LiVS₂ (lithium vanadium disulfide) [P6₃/mmc] / DFT-r2SCAN / atomic volume 15.1 Å^3/atom; vs lab value: LiVS2 (P-3m1): volume 15.19 Å³/atom (diffraction)
V₂Os₇C [P6̄m2] / DFT-r2SCAN / atomic volume 13.0 Å^3/atom
RbBa₃O₂ [P2₁/m], (101)-oriented surface / DFT-r2SCAN / surface energy σ 0.13 J/m²
CsSc₂Te₄ [P2/m] / DFT-r2SCAN / formation energy -1.33 eV per atom
SiO2 [C2] / DFT-r2SCAN / largest squared coupling factor of the thickness-shear mode 1.6 %
W₅NiIr₄ [P4/m] / DFT-r2SCAN / calculated density 19.95 g cm⁻³ / energy relative to the most stable decomposition products 41 meV atom⁻¹ / cohesion energy 7.51 eV per atom / total DOS at the Fermi energy 0.44 per eV per atom
BaMgCd₄P₄ [P3̄m1] / DFT-HSE06 / calculated VBM–CBM gap 1.11 eV
Mo₇Si [Pm3̄] / DFT-r2SCAN / modulus of elasticity in shear 97 GPa / modulus of elasticity 258 GPa